Benchmark for Sb2Ge3O9 (P63/m)

Lattice constant a: calculated: r²SCAN+D3(BJ) 7.058 Å | measured: 7.082 Å (diffraction)
Lattice constant c: calculated: r²SCAN+D3(BJ) 9.576 Å | measured: 9.562 Å (diffraction)
Volume: calculated: LDA 14.12 Å³/atom; HSEsol 14.87 Å³/atom; r2SCAN 15.18 Å³/atom; r²SCAN+rVV10 14.71 Å³/atom; MACE-MPA-0+D3(BJ) (machine-learned potential) 15.28 Å³/atom; r²SCAN+D3(BJ) 14.76 Å³/atom; HSE06 15.78 Å³/atom; rev-vdW-DF2 15.02 Å³/atom; HSE06+D3 14.72 Å³/atom | measured: 14.83 Å³/atom (diffraction)